{"formula": "ordered In0.75Ga0.25Te0.5S0.5", "sg": "#156", "case": "+0.75% biaxial strain parallel to (0001)", "xc": "PBE+D3(BJ)", "V/N [Å^3/atom]": 29.7}
{"formula": "ZnO", "sg": "#136", "case": "under 3 GPa", "xc": "PBEsol", "V/N [Å^3/atom]": 12.1, "measured": "ZnO (P63mc) at ambient pressure: volume 11.90 Å³/atom (298 K, diffraction)"}
{"formula": "NbTaO5", "sg": "#10", "case": "-2.4% biaxial strain parallel to (001)", "xc": "PBEsol", "V/N [Å^3/atom]": 16.6}
{"formula": "ordered Sn0.5Ge0.25Si0.25", "sg": "#115", "xc": "PET-MAD-S 1.6 (machine-learned potential)", "V/N [Å^3/atom]": 28.2}
{"formula": "InBNP", "sg": "#156", "xc": "AM05", "V/N [Å^3/atom]": 13.6}
{"formula": "AgHgPd2", "sg": "#12", "case": "-1% biaxial strain parallel to (010)", "xc": "MACE-MPA-0 (machine-learned potential)", "V/N [Å^3/atom]": 17.2}
{"formula": "ordered PbSnTe0.5S0.5Se", "sg": "#123", "case": "+1.5% biaxial strain parallel to (100)", "xc": "r2SCAN+rVV10", "V/N [Å^3/atom]": 29.2}
{"formula": "Al5Y2BN8", "sg": "#156", "xc": "PET-OMat-S (machine-learned potential)", "V/N [Å^3/atom]": 11.8}
{"formula": "TaZrCSi", "sg": "#160", "xc": "r2SCAN", "V/N [Å^3/atom]": 15.0}
{"formula": "AlB3N4", "sg": "#44", "xc": "r2SCAN+D3(BJ)", "V/N [Å^3/atom]": 10.1}
{"formula": "BiTlS2", "sg": "#166", "case": "under 0.5 GPa", "xc": "BLYP", "V/N [Å^3/atom]": 29.6, "measured": "BiTlS2 (R-3m) at ambient pressure: volume 26.59 Å³/atom (295 K, diffraction)"}
{"formula": "Cs2NaLaCl6", "sg": "P4/mmm", "case": "at 8 GPa", "xc": "r2SCAN", "V/N [Å^3/atom]": 27.0}
{"formula": "β-Ge3N4", "sg": "#176", "case": "relaxed from P63/m", "xc": "LDA", "V/N [Å^3/atom]": 11.9}
{"formula": "WNbS2Se2", "sg": "#156", "xc": "LDA", "V/N [Å^3/atom]": 18.9}
{"formula": "SnRb4O4", "sg": "#2", "xc": "MACE-MPA-0 (machine-learned potential)", "V/N [Å^3/atom]": 23.9, "measured": "volume 22.45 Å³/atom (293 K, diffraction)"}
{"formula": "TaGaN2O", "sg": "#12", "xc": "MACE-MPA-0 (machine-learned potential)", "V/N [Å^3/atom]": 12.4}